Cl6K2Ta (space group Fm-3m, cubic), -1% biaxial strain parallel to (110) by PBEsol -> volume per atom 25.4 Å³ per atom; vs measured: unstrained Cl6K2Ta (Fm-3m): volume 27.72 Å³/atom (293 K, diffraction)